Calculated properties

MACE-MPA-0 (machine-learned potential) gives Lu2GaAlO6 in Cm an average volume per atom of 12 Å³ per atom.

LDA gives Cr2SeTe in P4mm (+0.8% uniaxial strain along [100]) an average volume per atom of 19 Å³ per atom.

PBE gives niobium vanadium silicide (NbVSi2) in Cmmm an average volume per atom of 15 Å³ per atom.

PET-OMat-S (machine-learned potential) gives indium aluminum nitride (InAlN2) in P3m1 (P3m1 order with 25% unlike pairs) an average volume per atom of 13 Å³ per atom.

PBE predicts that M'-yttrium tantalate in P2/c (+0.8% biaxial strain in the (001) plane) has an average volume per atom of 13 Å³ per atom. Measurements on unstrained YTaO4 (P2/c) find a volume of 12.22 Å³/atom (diffraction).

PBE+D3(BJ) gives Mo3WS5Se3 in P3m1 (-1.6% biaxial strain in the (0001) plane) an average volume per atom of 18 Å³ per atom.

PBEsol predicts that HfZrTi2O8 in Pm has an average volume per atom of 18 Å³ per atom.

PET-OMat-S (machine-learned potential) gives tantalum vanadium selenide (TaVSe5) in I4mm (at 4 GPa) an average volume per atom of 34 Å³ per atom.

rigid-ion Morse (force field) gives Si2GeO6 in C2 (+0.8% biaxial strain in the (010) plane) an average volume per atom of 14 Å³ per atom.

MS2 gives tungsten carbide in P63/mmc an average volume per atom of 10 Å³ per atom. In experiments on WC (P-6m2), the volume is 10.38 Å³/atom (300 K, diffraction).

PET-OMAD-S (machine-learned potential) gives Sn2GeSi7 in R3m (-1.5% biaxial strain in the (0001) plane) an average volume per atom of 22 Å³ per atom.

PBE predicts that magnesium zinc titanium oxide (MgZnTi2O6) in R3 (-0.5% biaxial strain in the (0001) plane) has an average volume per atom of 11 Å³ per atom.

PET-OMat-S+D3(BJ) (machine-learned potential) gives vanadium niobium oxide (VNbO5) in Pm (+1.6% biaxial strain in the (001) plane) an average volume per atom of 13 Å³ per atom.

PET-OMat-S+D3(BJ) (machine-learned potential) predicts that tungsten molybdenum silicide (WMoSi4) in P2 has an average volume per atom of 13 Å³ per atom.

PBEsol+U predicts that CdZnW2O8 in P2 (-0.8% biaxial strain in the (100) plane) has an average volume per atom of 12 Å³ per atom.

LAK predicts that iridium gallium silicide (Ir4Ga3Si) in Im-3m has an average volume per atom of 14 Å³ per atom.

SevenNet-l3i5 (machine-learned potential) predicts that cadmium zinc sulfide (CdZnS2) in P-4m2 (-1% biaxial strain in the (110) plane) has an average volume per atom of 23 Å³ per atom.

LDA predicts that calcium tantalum tin oxide (Ca2TaSnO6) in P4/mmm has an average volume per atom of 13 Å³ per atom.

SevenNet-0 (machine-learned potential) gives Pb2ZrSnO6 in Pmm2 an average volume per atom of 15 Å³ per atom.

LDA predicts that WMoCuAl5 intermetallic in P4/mmm (+0.8% biaxial strain in the (001) plane) has an average volume per atom of 14 Å³ per atom.

PBE gives SiGe3 in P-4m2 an average volume per atom of 23 Å³ per atom.

PET-OMat-S (machine-learned potential) gives GeSnO3 in Amm2 (at 5 GPa) an average volume per atom of 13 Å³ per atom.

PBE predicts that Al6As5Sb in P3m1 (+0.5% biaxial strain in the (0001) plane) has an average volume per atom of 25 Å³ per atom.

PBE predicts that RuNi intermetallic in Cmmm has an average volume per atom of 13 Å³ per atom.

PBE predicts that PtPd in Imma has an average volume per atom of 15 Å³ per atom.

SevenNet-l3i5+D3(BJ) (machine-learned potential) gives indium gallium nitride (In2Ga3N5) in R3m an average volume per atom of 13 Å³ per atom.

MACE-MPA-0 (machine-learned potential) predicts that copper lithium scandium fluoride (Cu2LiScF6) in Fm-3m (at 6 GPa) has an average volume per atom of 11 Å³ per atom.

PET-MAD-S 1.6 (machine-learned potential) gives zinc thiogallate in Ama2 an average volume per atom of 21 Å³ per atom.

PBEsol gives Sn2C5Si in P3m1 an average volume per atom of 12 Å³ per atom.

PBE+D3(BJ) predicts that delta-gallium selenide (-2.4% biaxial strain in the (0001) plane) has an average volume per atom of 24 Å³ per atom. In experiments on unstrained GaSe (P63mc), the volume is 24.41 Å³/atom (diffraction).

MACE-MPA-0 (machine-learned potential) predicts that lead zinc sulfide (PbZn3S4) in P3m1 has an average volume per atom of 23 Å³ per atom.

PBE+SOC gives antimony in P63/mmc an average volume per atom of 28 Å³ per atom. When Sb (P63/mmc) is measured, the volume is 25.11 Å³/atom (diffraction).